hexagonal MgAuAs (P63/mmc)
functional: PET-OMat-S (machine-learned potential)
lowest optical phonon at the zone centre (negative if imaginary): -92.80 cm⁻¹

monoclinic CrTeBr (C2/m)
functional: rVV10
formation energy: -0.55 eV per atom

tetragonal Sr3Zr2O7 (I4/mmm)
functional: GGA-PBEsol
formation energy: -3.27 eV per atom

orthorhombic LiMgFeO3 (Imm2), -1.5% strain applied along the [001] axis
functional: r2SCAN meta-GGA
volume: 8.9 Å³ per atom

Mn3Co4Ge (P4/mmm)
functional: GGA-PBEsol
volume: 11.2 Å³ per atom

tetragonal InGa2Se4 (P-42m), +2.4% equibiaxial strain in (100)
functional: DFT-LDA
calculated band gap: 0.00 eV

tetragonal Mg2SeS (P-4m2), -3% strain applied along the [100] axis
functional: HSE06 hybrid DFT
remark: doubtful
hole mass (harmonic mean over directions): 0.604 m_e

AgMnSe2 (R3m)
functional: r2SCAN+SOC
density of states within about 0.2 eV of the Fermi level: 0.333 states/eV per atom
largest spin moment on one atom: 3.934 μB
largest orbital moment on one atom, in size: 0.019 μB

TiNiSi2 (Pmn21)
functional: BEEF-vdW
density of states within about 0.2 eV of the Fermi level: 0.392 states/eV per atom

rhombohedral copper germanate (R3c)
functional: r2SCAN meta-GGA
formation energy: -1.28 eV per atom

monoclinic TaNbCN (C2)
functional: SevenNet-l3i5 (machine-learned potential)
shear modulus (Hill average): 108.1 GPa
Young's modulus (Hill average): 288.6 GPa
highest zone-centre vibration of the computed cell: 698.2 cm⁻¹
energy relative to the C2/m order: -2.032 meV/atom
Poisson's ratio (Hill average): 0.335
longitudinal speed of sound in a polycrystal: 6.268 km/s

orthorhombic Ru3Pd3Al5Ga (Cmm2)
functional: PET-OMAD-S (machine-learned potential)
volume: 13.5 Å³ per atom

CdBi2S4 (R-3m)
functional: SCAN0
calculated smallest direct gap: 2.470 eV

tetragonal cobalt monoboride (I41/amd)
functional: MACE-MPA-0 (machine-learned potential)
formation energy: -0.34 eV per atom

Cu3AlTe4 (I-42m)
functional: PET-OMAD-S (machine-learned potential)
formation energy: -0.12 eV per atom

tetragonal Ta4Co5P5 (I-4), at a pressure of 4 GPa
functional: PBE0
calculated band gap: 2.58 eV

PbSnS2 (Amm2), +1% biaxial strain in the (001) plane
functional: rVV10
hole mass (harmonic mean over directions): 0.238 m_e
energy relative to the unstrained cell: 1.903 meV/atom
mean in-plane stress, positive in tension: 1.146 GPa

L12 PtNi3 (Pm-3m), -1.5% uniaxial strain along [110]
functional: r2SCAN meta-GGA
volume: 11.8 Å³ per atom

C8H5ClP4 (P-1)
functional: DFT-LDA
calculated band gap: 1.36 eV

trigonal TiAgB (P-3m1)
functional: MACE-MPA-0 (machine-learned potential)
shear modulus (Hill average): 62.40 GPa
Young's modulus (Hill average): 159.8 GPa
elastic constant C11: 274.6 GPa
elastic constant C12: 74.87 GPa
elastic constant C13: 69.06 GPa
elastic constant C33: 157.8 GPa

orthorhombic Ti3SiB (Cmcm)
functional: DFT-LDA
formation energy: -0.64 eV per atom

hexagonal neptunium tribromide (P63/m), +1.6% equibiaxial strain in (0001)
functional: r2SCAN meta-GGA
volume: 30.9 Å³ per atom
experiment: unstrained NpBr3 (P63/m): volume 29.73 Å³/atom (diffraction)

orthorhombic NbGeO4 (Cmmm)
functional: LAK
density of states within about 0.2 eV of the Fermi level: 0.220 states/eV per atom

chalcopyrite CuAlSe2 (I-42d), +0.5% uniaxial strain along [001]
functional: SevenNet-l3i5 (machine-learned potential)
energy relative to the unstrained cell: 0.079 meV/atom
uniaxial stress, positive in tension: 0.220 GPa

rhombohedral InScZnO4 (R3m), -2% equibiaxial strain in (0001)
functional: WC
electron effective mass: 0.26 electron masses

hexagonal La3Rh2NiSn3 (P-62m)
functional: MACE-MPA-0 (machine-learned potential)
bulk modulus: 85 GPa

tetragonal HZO (P4/nmm)
functional: HLE17
remark: doubtful
hole mass (harmonic mean over directions): 0.767 m_e

orthorhombic CdSr2RhO5 (Immm), -2.25% equibiaxial strain in (001)
functional: r2SCAN meta-GGA
density of states within about 0.2 eV of the Fermi level: 0.200 states/eV per atom
energy relative to the unstrained cell: 12.70 meV/atom
mean in-plane stress, positive in tension: -6.543 GPa

hexagonal carbon diselenide (P63/mmc)
functional: HSE06 hybrid DFT
remark: doubtful: it includes the strain energy of another functional's geometry
energy relative to the Cmce structure: 1115 meV/atom

AuSn (Immm)
functional: vdW-DF-C09
remark: doubtful: it includes the strain energy of another functional's geometry
formation energy: -0.03 eV per atom
experiment: AuSn (hexagonal, P63/mmc): formation enthalpy -30.5 kJ/mol (298 K)

Cd2Be4Se3Te3 (P3m1)
functional: SG4
volume: 22.9 Å³ per atom

tetragonal Pt5AuP (P4/mmm)
functional: GGA-PBEsol
density of states within about 0.2 eV of the Fermi level: 0.699 states/eV per atom
shear modulus (Hill average): 59.83 GPa
Young's modulus (Hill average): 166.1 GPa
elastic constant C11: 311.2 GPa
elastic constant C12: 255.4 GPa
elastic constant C13: 188.1 GPa